Tl2B2Se7 (C2/c): theory against experiment

### Volume
| source | value | notes |
|---|---|---|
| r2SCAN+rVV10 | 25.5 Å³/atom | calculated |
| HSE06+D3 | 25.5 Å³/atom | calculated |
| r²SCAN | 26.71 Å³/atom | calculated |
| lab | 25.43 Å³/atom | diffraction |